Calculations on Bi4O7 [P-1, #2] with a photodiode's simulation (drift-diffusion, with HSE06's gap and AMSET on r²SCAN's bands) yield a photodiode 3 dB bandwidth of 0.67 GHz, a η × f_3dB of 0.67 GHz, a photodiode saturation current density of 138.3 A/cm² and a quantum efficiency at a wavelength of 355 nm of 100 %.
Calculations on lapieite (CuNiSbS3) with r²SCAN+rVV10 yield a shear elastic modulus of 28 GPa and a Young's modulus of 72 GPa.
Calculations on magnesium hafnate [R-3, #148] (element: O) with harmonic phonons in HSE06 (as a correction to r²SCAN's) yield a 1D u_rms (O, 0 K, HSE06) of 0.0525 Å and a 1D u_rms (O, 298 K, HSE06) of 0.072 Å.
With r²SCAN+rVV10, we obtain for zinc-blende beryllium telluride (remark: without LO-TO splitting) a top zone-centre optical mode of 463 cm-1. As measured, BeTe (F-43m) has a highest zone-centre phonon of 461 cm⁻¹ (film, Raman scattering).
With phonons alone in PBEsol, with the spins held in order, at 300 K, we obtain for Co24Pt5 [I-43m, #217] a phonon-limited electron mean free path at room temperature of 28.9 nm and a ρph(300 K) of 11.39 μΩ·cm.
With r²SCAN+rVV10, we obtain for sulfur(VI) oxide [P2_1/c, #14] a formation energy of -1.2 eV per atom. In the lab, it shows a formation enthalpy of -454.5 kJ/mol, or -1.178 eV/atom (β, 298 K).
Calculations on Sc2MoO6 [P4_2/mnm, #136] with r2SCAN yield a computed band gap of 2.1 eV.
With r2SCAN, we obtain for Hg5O4Br2 [Ibam, #72] a formation energy of -0.5 eV per atom.
Calculations on CuSbS [Pnma] with r2SCAN yield a crystal density of 5.36 g/cm^3, a decomposition energy ΔEd (compound minus competing phases) of 39 meV atom⁻¹ and a cohesive energy of 3.33 eV per atom.
With r2SCAN, we obtain for LiPt7 [Fm-3m, #225] a compression modulus of 242 GPa.
Calculations on MgFe2PdO6 [R3, #146] with r2SCAN yield a crystal density of 5.48 g/cm^3, a decomposition energy ΔEd (compound minus competing phases) of 51 meV atom⁻¹ and a cohesive energy of 4.77 eV per atom.
With r²SCAN, with HSE06's ε∞, we obtain for FeZrSbO6 [P312, #149] a static dielectric constant ε0 of 24.